DFT results

[DFT-HSE06] KGdTe4 (space group P4/nbm): total magnetic moment per atom = 1.17 μB/atom
[WC] LiGaMn₂O₆ (space group R3, no. 146), spins alternating (0001) planes: total magnetic moment per atom = 0.00 μB/atom
[DFT-HSE06] Fe3RhSi4 (space group R3): total magnetic moment per atom = 0.61 μB/atom
[DFT-r2SCAN] Lu₃FeO₆ (space group Cmc2₁, no. 36): total magnetic moment per atom = 0.50 μB/atom
[DFT (LDA)] NbCoNi₂Al₄ (space group P4/mmm, no. 123): total magnetic moment per atom = 0.10 μB/atom
[OFR2] BaVNiP₂ (space group I4̄m2, no. 119), +2% biaxial strain in the (001) plane, other dimensions held: total magnetic moment per atom = 0.20 μB/atom
[optPBE-vdW] Fe₂Pd₇ (space group P6̄2m, no. 189): total magnetic moment per atom = 0.94 μB/atom
[DFT-PBEsol] CoPd3 (space group Pmmn), spins 90° spiral: total magnetic moment per atom = 0.00 μB/atom [experimental value: CoPd3 (alloy, Fm-3m): saturation moment per atom 0.85 μB (magnetic induction)]
[DFT-r2SCAN] MgMn₂SSe₂ (space group Imm2, no. 44), on the lattice of MgZn2SSe2: total magnetic moment per atom = 1.67 μB/atom
[DFT-r2SCAN] SmMn₂Sn₂ (space group I4/mmm, no. 139), on the lattice of SmMn2Ge2: total magnetic moment per atom = 2.61 μB/atom
[DFT (LDA)] quaternary Heusler MnFeCoGa (space group F4̄3m, no. 216): total magnetic moment per atom = 0.77 μB/atom [experimental value: saturation moment per atom 0.8025 μB (5 K, SQUID magnetometry)]
[v2-sregTM] FeCo₃Ni₁₂ (space group P4/mmm, no. 123): total magnetic moment per atom = 1.00 μB/atom
[DFT-PBEsol] Fe₅Ge (space group P3̄m1, no. 164): total magnetic moment per atom = 1.66 μB/atom
[BEEF-vdW] Li₄NpO₅ (space group I4/m, no. 87): total magnetic moment per atom = 0.10 μB/atom
[DFT-PBEsol] SbNi₂GaO₆ (space group R3, no. 146): total magnetic moment per atom = 0.00 μB/atom
[DFT (LDA)] Fe₃CoPdMn (space group P3m1, no. 156), at 10 GPa: total magnetic moment per atom = 1.95 μB/atom
[DFT-PBEsol] BaCrSe3 (space group Pm-3m) (remark: not the ground state): total magnetic moment per atom = 0.52 μB/atom
[DFT-HSE06] Fe₃SnGe (space group R3̄m, no. 166), spins parallel: total magnetic moment per atom = 1.58 μB/atom
[DFT-r2SCAN] CrAu₂Ni (space group I4̄m2, no. 119), -2.4% uniaxial strain along [110]: total magnetic moment per atom = 0.00 μB/atom
[MS-PBEl] Fe₃As (space group Pm3̄n, no. 223): total magnetic moment per atom = 1.88 μB/atom
[WC] Ti₃CrCN (space group Amm2, no. 38), spins parallel: total magnetic moment per atom = 0.05 μB/atom
[DFT-r2SCAN] Sr₂CaCoS₆ (space group P2₁/c, no. 14): total magnetic moment per atom = 0.10 μB/atom
[DFT-PBEsol] Fe₃Cu₅ (space group P2/m, no. 10), at 4 GPa (remark: doubtful): total magnetic moment per atom = 0.00 μB/atom
[LMBJ] Rb₂VF₄ (space group I4/mmm, no. 139), spins parallel: total magnetic moment per atom = 0.43 μB/atom